First-principles data

- wurtzite cadmium sulphide in P6_3mc, No. 186: PBE C13 37.84 GPa, C33 86.01 GPa, C44 14.88 GPa, Voigt-Reuss-Hill Poisson ratio ν_VRH 0.356, polycrystalline longitudinal elastic wave velocity vl 4.091 km s⁻¹, isotropic aggregate VS 1.936 km s⁻¹; vs observed: C13 51 GPa, C33 94.4 GPa, C44 14.9 GPa (hexagonal, single crystal, constant electric field), Poisson's ratio 0.38 (hexagonal, 293 K, polycrystal average from single-crystal data), longitudinal speed of sound 4.25 km/s (single crystal, low temperature, resonant Brillouin scattering), transverse speed of sound 1.8 km/s (300 K)
- B2 TiRu in Pm-3m, No. 221: AM05 average DOS within approximately ±0.2 eV of the Fermi level 0.253 states/eV per atom, Fermi velocity averaged over the Fermi surface 7.375 10⁵ m/s, Voigt–Reuss–Hill shear modulus 118.9 GPa, Hill-averaged Young's modulus 305.6 GPa, C11 456.9 GPa, C12 126.8 GPa